{"formula": "Ca2SiS4 (calcium thiosilicate)", "sg": "Fddd", "xc": "r2SCAN+D3(BJ)-ATM", "theoretical widest gap near the Fermi level [eV]": 3.015, "theoretical gap between filled and empty levels [eV]": 3.015}
{"formula": "GaInCu2O4", "sg": "Imm2", "xc": "HSE06", "theoretical widest gap near the Fermi level [eV]": 1.923, "theoretical gap between filled and empty levels [eV]": 1.923}
{"formula": "AlGa6P3As4", "sg": "Imm2", "xc": "MS1", "theoretical widest gap near the Fermi level [eV]": 1.617, "theoretical gap between filled and empty levels [eV]": 1.617}
{"formula": "ZnNaSO4F", "sg": "C2/c", "case": "oxygen-site selenium (site 2 of 2), 1 in 16", "xc": "HSE06", "theoretical widest gap near the Fermi level [eV]": 4.537, "theoretical gap between filled and empty levels [eV]": 4.537}
{"formula": "anticotunnite dilithium oxide", "case": "oxygen-site phosphorus, 1 in 16", "xc": "SCAN0", "theoretical widest gap near the Fermi level [eV]": 4.035, "theoretical gap between filled and empty levels [eV]": 2.862, "net spin moment of the cell [μB]": 1, "largest spin moment on one atom [μB]": 0.348, "experiment": "undoped Li2O (Fm-3m): band gap 8.0 eV"}
{"formula": "Mg3Zn5Se4Te4", "sg": "Pm", "case": "Li substituting for Zn (site 1 of 5), 1 in 10", "xc": "HSE06", "theoretical widest gap near the Fermi level [eV]": 1.909, "theoretical gap between filled and empty levels [eV]": 0.000}
{"formula": "GaB4P5", "sg": "Imm2", "case": "neutral F interstitial, 30-atom cell", "xc": "HSE06", "theoretical widest gap near the Fermi level [eV]": 0.662, "theoretical gap between filled and empty levels [eV]": 0.000}
{"formula": "Na10Pd5S9O", "sg": "P1", "case": "far pair", "xc": "HSE06", "theoretical widest gap near the Fermi level [eV]": 2.112, "theoretical gap between filled and empty levels [eV]": 2.112}
{"formula": "rutile titanium(IV) oxide", "xc": "LDA", "theoretical widest gap near the Fermi level [eV]": 1.752, "theoretical gap between filled and empty levels [eV]": 1.752, "experiment": "band gap 2.9 eV (rutile, indirect)"}
{"formula": "ZrBaN2", "sg": "I-42d", "xc": "r²SCAN", "theoretical widest gap near the Fermi level [eV]": 2.649, "theoretical gap between filled and empty levels [eV]": 2.649, "experiment": "ZrBaN2 (P4/nmm): band gap 1.97 eV (polycrystal, optical absorption edge)"}
{"formula": "BiHg4S2Cl5", "sg": "P2_1", "xc": "mBJ", "theoretical widest gap near the Fermi level [eV]": 2.772, "theoretical gap between filled and empty levels [eV]": 2.772, "experiment": "band gap 2.52 eV (powder, diffuse reflectance)"}
{"formula": "ordered CdS0.2Te0.8", "sg": "Cm", "xc": "HSE06+D3(BJ)", "theoretical widest gap near the Fermi level [eV]": 1.105, "theoretical gap between filled and empty levels [eV]": 1.105}